DFT results

intermetallic VCo₃ (P6₃/mmc) by DFT (PBEsol) → cell volume per atom 10.4 A^3/atom; vs experiment: VCo3 (P6/mmm): volume = 11.21 Å³/atom (diffraction)
intermetallic Co₂Pt (C2/m), (100) slab, 15.4 Å thick layer by r2SCAN meta-GGA → magnetic moment per atom 1.47 Bohr magnetons per atom
CaHfSiO5 (C2/c), B substituting for Si, 1 in 4 by DFT (PBEsol) → net spin magnetic moment per cell 1 Bohr magnetons, maximum spin magnetic moment on a single atom 0.317 Bohr magnetons
α-PbO2 (Pbcn), Sb substituting for Pb, 1 in 8 by HSE06 hybrid DFT → computed electronic gap between occupied and empty levels 0.000 eV
Y₆In₃O₂ (yttrium indium oxide) (I4/mmm), (101) slab, 13.7 Å thick layer by DFT (PBEsol) → DOS within ~0.2 eV of EF 0.666 states/eV per atom
MgV2O4 (I41/amd) by r2SCAN meta-GGA (remark: doubtful: the run may have ended in a false, metastable or unconverged electronic or spin state) → DOS within ~0.4 eV of EF 0.448 states/eV per atom
intermetallic V₁₂IrRh₃ (Fm-3) by DFT (PBEsol) → formation energy -0.38 eV/atom
GeSi2 (P-4m2), neutral Ge-on-Si antisite (site 4 of 5), 48-atom cell, Si-rich by DFT-LDA (remark: doubtful: it includes the strain energy of another functional's geometry) → defect formation enthalpy ΔHf -0.05 eV
Y₂NiSi₂ (yttrium nickel silicide) (C2/m), (010) slab, 8.3 Å thick layer by HSE03 → work function 3.63 eV
intermetallic Ir₄Ru₅ (I4/mmm) by DFT (PBEsol) → cell volume per atom 13.6 A^3/atom
CsLi2Sb (Pmmn), (100) surface, 9.5 Å film by DFT-LDA → VBM depth below vacuum 3.09 eV
YFeF₆ (yttrium iron fluoride) (C2/m), (100) slab, 7.9 Å thick layer by DFT (PBEsol) → surface formation energy 0.87 J/m²
Ta₂Ga₂O₂BrCl₇ (P1) by rev-vdW-DF2 → average Br nearest-neighbor distance 2.609 angstrom
LaRh2P2 (I4/mmm) by r2SCAN meta-GGA → lattice parameter a 4.196 angstrom, c lattice constant 19.30 angstrom, density 7.950 g/cm³, nearest-neighbor distance averaged over all atoms 2.549 angstrom, minimum nearest-neighbour distance 2.343 angstrom
Pt₂PdGe₄ (platinum palladium germanide) (R-3m), (11-20) slab, 7.9 Å thick layer by DFT (PBEsol) → DOS within ~0.2 eV of EF 0.413 states/eV per atom
Sc₂SbBi (Pbcm) by sX-LDA → computed band gap 0.00 eV
AgZn2AlO4 (I-42m), N substituting for O, 1 in 20 by r²SCAN+D3(BJ)-ATM → net spin magnetic moment per cell 1 Bohr magnetons, maximum spin magnetic moment on a single atom 0.392 Bohr magnetons
zinc orthosilicate-V (Imma), substitutional Ag on the Zn site (site 2 of 3), 1 out of 8 by HSE06 hybrid DFT → lattice parameter a 5.854 angstrom, unit-cell parameter b 11.61 angstrom, c lattice constant 8.358 angstrom, avg. dopant–NN distance (6 neighbors) 2.234 angstrom, relative change in volume per atom 2.133 %
Pt₂Te₃ (platinum telluride) (R-3c), substitutional Pb on the Pt site, 1 out of 12 by DFT (PBEsol) → DOS within ~0.4 eV of EF 0.514 states/eV per atom
FrGaP (francium gallium phosphide) (Immm), substitutional Si on the P site, Si doping level: 16.7% by r2SCAN meta-GGA → lattice parameter a 3.930 angstrom, unit-cell parameter b 9.635 angstrom, c lattice constant 11.08 angstrom, avg. dopant–NN distance (2 neighbors) 2.330 angstrom, relative change in volume per atom 1.313 %
intermetallic LaRh₃Ga₂ (P6/mmm) by r2SCAN meta-GGA → lattice parameter a 5.640 angstrom, c lattice constant 3.807 angstrom
cubic strontium disilicide, substitutional Al on the Si site, 1 out of 16 by DFT-LDA (remark: doubtful: it includes the strain energy of another functional's geometry) → substitution energy 0.18 eV
intermetallic TaW₃Mo₈ (Immm) by DFT (PBEsol) → B0 285 GPa
Ti₂GaN MAX phase, substitutional Zr on the Ti site, 1 out of 16 by OFR2 → DOS within ~0.4 eV of EF 0.434 states/eV per atom